Calculated properties

Formula  Symmetry  System  Functional  Remark  Result  measured
Al3P2Sb  I-4m2, No. 119  +2% strain along [001], no Poisson relaxation  PBEsol  -  strain-induced change in total energy 2.913 meV atom⁻¹; applied uniaxial stress (σ > 0 for tension) 2.073 GPa  -
Ca3Cd  Pm-3m, No. 221  -  r²SCAN+SOC  -  volume per atom 34 A^3/atom  -
CdI2-type SnSe2  -  +1.5% uniaxial strain parallel to [1-100]  rVV10  -  strain-induced change in total energy 1.401 meV atom⁻¹; applied uniaxial stress (σ > 0 for tension) 1.100 GPa  -
SnS2  Ibam  -  MACE-MPA-0+D3(BJ) (machine-learned potential)  -  volume per atom 28 A^3/atom  -
TiNi2Al3  P4/mmm, No. 123  fixed CoNi2Al3 cell  PBEsol  -  calculated band gap 0.0 eV  -
AuAl  P4/nmm, No. 129  -  GAM  doubtful: it relaxed to a cell whose proportions differ from the given one's by over 8%  mean density of states in a window of roughly ±0.4 eV centred on EF 0.246 states/eV per atom  -
Mo2GeSi3  P4/mmm, No. 123  -  BEEF-vdW  -  mean density of states in a window of roughly ±0.4 eV centred on EF 0.158 states/eV per atom  -
CaO  F-43m, No. 216  -  r²SCAN+D4  -  calculated band gap 3.8 eV  CaO (Fm-3m): band gap = 7.0 eV